According to GGA-PBEsol, alpha-PbO2-type MgH2 (under biaxial strain of -2% in the (001) plane) has a calculated minimum direct band gap of 3.626 eV.
According to GLLB-SC, wurtzite ZnO (P63mc) has a calculated minimum direct band gap of 2.242 eV. Experimentally, it has a band gap of 3.37 eV (powder, 10 K, photoluminescence).
At the r2SCAN meta-GGA level, AgNaCl2 (P4/mmm) (under biaxial strain of +0.8% in the (110) plane) shows a calculated minimum direct band gap of 3.960 eV.
At the PBEsol0 level, Sc2Ge2Te5 (P-3m1) (under uniaxial strain of +0.5% in the [1-100] direction) shows a calculated minimum direct band gap of 1.681 eV.
At the GW (G0W0@PBE) level, hexagonal GaN (under biaxial strain of +1% in the (0001) plane) shows a calculated minimum direct band gap of 2.971 eV. When unstrained GaN (P63mc) is measured, the band gap is 3.4 eV (bulk).
At the HSE06@PBE level, a sheet of Bi2Se2Te (biaxial in-plane strain ε = +0.75%) shows a calculated minimum direct band gap of 1.745 eV.
At the HSE06@PBE level, BiCs3SbBr9 (P3m1) shows a calculated minimum direct band gap of 2.967 eV.
According to WC, ordered Zr0.5Hf0.5O2 (P-4m2) (in the ZrTiO4 lattice) has a calculated minimum direct band gap of 4.403 eV.
According to HSE06 hybrid DFT, AgCuK4P2 (C2/m) (under biaxial strain of +1.5% in the (100) plane) has a calculated minimum direct band gap of 1.832 eV.
At the rSCAN level, Mo2SSe2Te (P3m1) (2 GPa) shows a calculated minimum direct band gap of 0.940 eV.
At the HSE06 hybrid DFT level, Ti2PbSnO6 (P4mm) shows a calculated minimum direct band gap of 3.292 eV.
According to optB88-vdW, ordered WSe1.5Te0.5 (Pmc2_1) has a calculated minimum direct band gap of 1.013 eV.